Simulation summary

Q: What does r²SCAN0 give for YbFe2O4 (R-3m)?
A: The V/N is 12.2 Å^3/atom.
In experiments on it, the volume is 12.33 Å³/atom (diffraction).